{"compound": "In2Sb2S3Se3", "space_group": "R3m", "system": "under 1 GPa pressure", "method": "PET-OMat-S+D3(BJ) (machine-learned potential)", "volume [Å³ per atom]": 23.7}
{"compound": "α-gallium mononitride", "system": "(11-20) in-plane biaxial strain of +1.2%", "method": "HSE06@PBE", "computed band gap [eV]": 2.98, "expt.": "unstrained GaN (wurtzite, P63mc): band gap = 3.44 eV (300 K)"}
{"compound": "Ni3B", "space_group": "Pnma", "method": "SevenNet-0 (machine-learned potential)", "volume [Å³ per atom]": 9.4, "expt.": "volume = 9.48 Å³/atom (293 K, diffraction)"}
{"compound": "stannite GaZn2CuS4", "system": "uniaxially strained by +1.5% along [001]", "method": "PBEsol", "computed smallest direct gap [eV]": 1.304}